First-principles data

compound & symmetry & method & volume [Å³/atom] & experiment \\
\hline
Al$_3$As$_2$P & Cmc2$_1$ & r2SCAN & 22 & - \\
cesium tetrachlorogallate & Pnma & r2SCAN & 33 & volume = 31.91 Å³/atom (diffraction) \\
EuNiC$_2$ & Amm2 & r2SCAN & 13 & - \\
Ba$_4$CuGaSi$_2$ & Cm & r2SCAN & 32 & - \\